Experimentally, unstrained CoSi2 (cubic, Fm-3m) has a density of 4.95 g/cm³. GGA-PBE gives fluorite-type CoSi2 (+2.4% biaxial strain in the (001) plane) a density of 4.875 g/cc, an average nearest-neighbour interatomic distance of 2.336 angstrom, a distance from silicon to the closest atom in its first coordination shell of 2.336 angstrom, a longest Si bond length in the first coordination shell of 2.336 angstrom and a relative change in the (001) interplanar spacing of -2.781 %.

CHGNet 0.3.0 (machine-learned potential) predicts that ordered Cd0.5Zn0.5Se [P3m1] (+1.5% shear strain between [1-100] and [0001]) has a strain energy per atom of -0.027 meV atom⁻¹ and a shear stress component of 0.006 GPa.

GGA-PBEsol predicts that Al3As2Sb [I-4m2] (remark: doubtful) has a static dielectric constant κ of 12.5.

GGA-PBEsol gives MgLuIn3Al3 [P-4m2] a V/N of 20.5 Å³ per atom.

In the lab, HoBi (Fm-3m) shows an ordered moment of 10.3 μB (for Ho, give or take 0.6, at a low temperature, by neutron diffraction, on a single crystal). GGA-PBEsol gives rock-salt HoBi (+1.5% shear strain between [110] and [001]) a maximum local spin moment of 3.651 μB and a shear stress component of 0.158 GPa.

GFN1-xTB (tight binding) gives InGaAl2P4 [Pm] a V/N of 22.7 Å³ per atom.

GGA-PBEsol predicts that ordered Sn0.125Ge0.25Si0.625 [P3m1] (+0.8% biaxial strain in the (0001) plane) has a N(E) within ~0.2 eV of EF of 0.121 states/eV per atom.

HSE gives Ca3ZnF8 [Cmmm] a calculated minimum vertical band gap of 8.021 eV.

GFN1-xTB (tight binding) predicts that ordered Ge0.125Si0.875 [P-43m] (-1.2% biaxial strain in the (001) plane) has a lowest ω_opt(Γ) (< 0 if imaginary) of 95.19 cm-1.

PET-OMAD-S (machine-learned potential) gives ordered Cd0.5Zn0.5O [P3m1] (+1.2% biaxial strain in the (0001) plane) a lowest ω_opt(Γ) (< 0 if imaginary) of 67.35 cm-1.

LDA gives C15 ZrZn2 [Fd-3m] a density of states at the Fermi level of 1.589 states/eV per atom.

r2SCAN+D3(BJ) gives TiPt3Se8 [C2/m] (-2.4% biaxial strain in the (100) plane) (remark: doubtful: the gap is so narrow that the bands may be crossed or inverted) a calculated minimum vertical band gap of 0.375 eV.

HSE06@PBE gives KBiGe2P4 [I-4] a calculated energy band gap of 0.59 eV.

rev-vdW-DF2 gives TiSiC2 [P-6m2] a lowest ω_opt(Γ) (< 0 if imaginary) of -281.4 cm-1.

GGA-PBE predicts that CuGaAl [Fmmm] has a V/N of 15.4 Å³ per atom.

When unstrained Cs2CuF6 (Fm-3m) is measured, the volume is 19.41 Å³/atom (diffraction). PET-OMat-S (machine-learned potential) gives Cs2CuF6 [Fm-3m] (-1.5% biaxial strain in the (001) plane) a V/N of 20.8 Å³ per atom.

PET-MAD-S 1.6 (machine-learned potential) gives SbAl2PAs2 [Imm2] (remark: without LO-TO splitting) an ω_max(Γ) of 379 cm-1.

PBE0@PBE predicts that a two-dimensional structure of HfSn3Se6S2 (-0.75% biaxial strain in its plane) has an E_vac − E_VBM of 6.88 eV.

SevenNet-l3i5 (machine-learned potential) predicts that HfSnO2Te2 [Cmmm] (at 16 GPa) (remark: doubtful: it relaxed to a cell whose proportions differ from the given one's by over 8%) has a V/N of 18.6 Å³ per atom.

HSEsol gives Al2PAs [Pmn21] a calculated energy band gap of 2.31 eV.

HSE06@PBE predicts that MgGe2ZnO4 [P3m1] has a calculated minimum vertical band gap of 2.372 eV.

HSE06@PBE predicts that PHF2 [P212121] (-1.5% biaxial strain in the (001) plane) has a calculated minimum vertical band gap of 4.131 eV.

PET-MAD-S 1.6 (machine-learned potential) predicts that Sn3Si2C3 [Pm] (remark: without LO-TO splitting) has an ω_max(Γ) of 845 cm-1.

LDA (VWN) gives Co3NiSi8 [Cmmm] (at 15 GPa) a N(E) within ~0.4 eV of EF of 0.235 states/eV per atom.

GGA-PBEsol predicts that HfWS4 [Pc] (remark: doubtful: it includes the strain energy of another functional's geometry) has an E_f of -0.89 eV/atom.

HSE06@PBE gives Zn4SnSiO8 [I-4] (on the lattice of Zn4GeSiO8) a calculated energy band gap of 3.79 eV.

PBE+D3 predicts that Mg5ZnO6 [P2/m] (-3.6% uniaxial strain along [001], other dimensions held) has a σ_uniaxial (tensile > 0) of -12.38 GPa.

optB88-vdW predicts that ZnGeO2 [C2/m] has a calculated minimum vertical band gap of 1.320 eV.

r²SCAN gives Ir2PtRuSi4 [Pm] (remark: doubtful: it includes the strain energy of another functional's geometry) an E_f of -0.72 eV/atom.

LDA predicts that GeBiSb3Se7 [P3m1] has a V/N of 24.9 Å³ per atom.

r²SCAN predicts that a two-dimensional structure of WS2 (+2% biaxial strain in its plane) has an electron affinity (EA) of 4.35 eV.

optB88-vdW predicts that BiSbSeTe2 [R3m] has an E_f of -0.24 eV/atom.